With DFT (PBEsol), we obtain for RbCu2Te2 in #139 an average volume per atom of 26 Å^3/atom.

Calculations on MgGa2Se4 in #164 with r2SCAN+rVV10 yield an average volume per atom of 24 Å^3/atom.

With r2SCAN meta-GGA, we obtain for α-MoB an average volume per atom of 10 Å^3/atom. As measured, it has a volume of 10.23 Å³/atom (diffraction).

Calculations on Mn2SeS in R-3m with r2SCAN meta-GGA yield an average volume per atom of 19 Å^3/atom.

Calculations on RbBr3 in #10 with r2SCAN+rVV10 yield an average volume per atom of 40 Å^3/atom.

With r2SCAN meta-GGA, we obtain for NaInSe2 in #166 an average volume per atom of 24 Å^3/atom. As measured, NaInSe2 (R-3m) has a volume of 23.79 Å³/atom (diffraction).

Calculations on Zr2NH in P3m1 with DFT (PBEsol) yield an average volume per atom of 12 Å^3/atom.

Calculations on Li4ThGe2 in R-3m with r2SCAN+rVV10 yield an average volume per atom of 19 Å^3/atom.